cubic indium iron oxide (InFeO3) [Pm-3m]
functional: PBE
net magnetic moment: 0.59 μB/atom

YFeO3 [P63/mmc]
functional: SCAN
remark: not the ground state
net magnetic moment: 1.00 μB/atom

monoclinic Fe3OF5 [C2/m]
functional: PBE+U
net magnetic moment: 0.11 μB/atom

tetragonal zirconium iron boride (Zr2FeB2) [P4/mbm]
functional: MS2
net magnetic moment: 0.00 μB/atom

rhombohedral intermetallic Co2PdNi4 [R-3m], biaxial ε∥ = +1.2%, (0001) plane
functional: PBE
net magnetic moment: 0.91 μB/atom

molysite (FeCl3)
functional: rVV10
remark: not the ground state
net magnetic moment: 1.25 μB/atom

orthorhombic hafnium vanadium nitride (HfVN2) [Imm2], in the NbVN2 lattice
functional: PBEsol
net magnetic moment: 0.12 μB/atom

orthorhombic cesium manganese oxide (CsMnO2) [Cmce]
functional: r2SCAN
net magnetic moment: 1.00 μB/atom

Heusler SnMnNi2
functional: LDA
net magnetic moment: 0.92 μB/atom
lab value: saturation moment per atom 0.97 μB (low-temperature magnetization)

cubic intermetallic WFe2Al [Fm-3m], in the NbFe2Al lattice
functional: PBE
net magnetic moment: 0.23 μB/atom

rhombohedral ordered RuCo2In0.5Al0.5 [R-3m]
functional: LDA
net magnetic moment: 0.96 μB/atom

tetragonal sodium lanthanum manganese oxide (NaLaMn2O6) [P4/mmm], ferromagnetic order
functional: LDA
net magnetic moment: 0.60 μB/atom

hexagonal gadolinium iron silicide (GdFe6Si6) [P6/mmm]
functional: PBE+U
net magnetic moment: 0.00 μB/atom

monoclinic barium nickel antimonide (BaNi4Sb6) [C2/c]
functional: PBE
net magnetic moment: 0.00 μB/atom

SbVTe4, nanosheet, +1.5% in-plane uniaxial strain perpendicular to the shortest lattice vector
functional: PBE
net magnetic moment: 0.17 μB/atom

monoclinic sodium manganese tin telluride (Na2MnSnTe4) [Cm], sheared by +3.6% between the [010] and [100] axes
functional: PBE
net magnetic moment: 0.44 μB/atom